Calculated properties

compound & symmetry & system & expt. & theory & remark & result \\
\hline
rock-salt ScS & Fm-3m & -2.25% uniaxial strain along [001] & - & PET-MAD-S 1.6 (machine-learned potential) & - & lowest zone-centre optic mode frequency (negative when imaginary) 316.1 cm-1 \\
Rb$_2$ScCl$_5$ & P4/mmm, No. 123 & - & - & HSE06 & - & computed minimum vertical band gap 4.953 eV \\
PdPtSi$_2$ & Pmc2$_1$, No. 26 & - & - & HSE06 & - & E$_f$ -0.7 eV per atom \\
Li2MgHgF6 & R3 & - & - & r2SCAN+SOC & - & average volume per atom 11 Å³ per atom \\
Zn$_3$STe$_2$ & Imm2, No. 44 & - & - & HSE06 & - & computed band-gap energy 2.1 eV \\
InAsS & P2$_1$/m, No. 11 & uniaxial strain ε = +0.8% along [100] & - & LDA & - & E(ε) − E(0) 0.283 meV atom⁻¹; axial stress under uniaxial loading (tensile positive) 0.556 GPa \\
SnO$_2$ & Pbca, No. 61 & - & SnO2 (P42/mnm): volume = 11.91 Å³/atom (diffraction) & rigid-ion Morse (force field) & - & average volume per atom 12 Å³ per atom \\
ScTaP$_2$ & R-3m, No. 166 & - & - & LAK & - & computed band-gap energy 0.0 eV \\
HfTiIr$_4$Zn$_2$ & P4/mmm, No. 123 & - & - & HSE06 & doubtful: it includes the strain energy of another functional's geometry & E$_f$ -0.9 eV per atom \\
Ta$_2$Mo$_3$ & R-3m, No. 166 & - & - & PBEsol & - & bulk modulus B$_0$ 254 GPa \\
BaSb$_2$Te$_4$ & R-3m, No. 166 & - & - & r2SCAN+rVV10 & - & average volume per atom 36 Å³ per atom \\
LiYTe$_2$ & I4$_1$/amd, No. 141 & - & - & WC & - & average electron effective mass 0.31 m₀ \\
Zr4Cu3PdAl4 & P2/m & - & - & r2SCAN & - & crystallographic density D$_x$ 6.465 g cm⁻³; average nearest-neighbor distance 2.717 Å; cell parameter a 5.205 Å; unit-cell edge length b 5.258 Å; unit cell dimension c 7.225 Å; lattice angle β of the conventional cell 90.08 ° \\
Ba$_4$AsTe$_2$I & I4/mmm, No. 139 & lattice fixed to that of Ba$_4$SbTe$_2$I & - & PBEsol & doubtful & mean clamped-ion dielectric constant 6.814; long-wavelength refractive index n$_∞$ averaged over polarisation directions 2.610 \\
KNaPb$_2$Br$_6$ & R3, No. 146 & uniaxial strain ∥ [1-100]: +2.4%, transverse dimensions constant & - & r2SCAN & - & lowest zone-centre optic mode frequency (negative when imaginary) 40.07 cm-1; mean clamped-ion dielectric constant 3.759; long-wavelength refractive index n$_∞$ averaged over polarisation directions 1.939 \\
MoRhPt2Al4 & P4mm & - & - & r2SCAN & - & average volume per atom 14 Å³ per atom \\
Cd$_3$ZnTe$_2$S$_2$ & Pmm2, No. 25 & - & - & PBEsol & - & aggregate compressional wave velocity V$_P$ 3.719 km s⁻¹; polycrystalline shear wave velocity 1.784 km s⁻¹; Debye characteristic temperature from elastic data 197.7 K \\
BiGaO$_3$ & Cm, No. 8 & - & - & PBEsol & - & average electron effective mass 0.36 m₀ \\
SiSe2 & I-42d & +1.2% biaxial strain in the (001) plane & unstrained SiSe2 (Ibam): volume = 28.25 Å³/atom (diffraction) & OFR2 & - & average volume per atom 26 Å³ per atom \\
TaV$_2$Ga & P4/mmm, No. 123 & - & - & r2SCAN & - & E$_f$ -0.2 eV per atom \\
MnNi3S4 & P-43m & - & - & LAK & - & DOS near E$_F$ (about ±0.2 eV) 0.548 states/eV per atom \\
WNi2Cu & P4/mmm & - & - & HSE06 & doubtful: it includes the strain energy of another functional's geometry & E$_f$ 0.1 eV per atom \\
MoRu$_2$Ni & P-6m2, No. 187 & under 3 GPa & - & PBEsol & - & ab-plane electron-phonon resistivity at 300 K 21.63 μΩ cm; e-ph resistivity at 300 K (I ∥ c) 28.17 μΩ cm; EPC constant λ 0.711; electron mean free path at 300 K 2.797 nm \\
CsKBi$_2$O$_5$ & P1, No. 1 & - & - & LDA & doubtful: it includes the strain energy of another functional's geometry & E$_f$ -1.5 eV per atom \\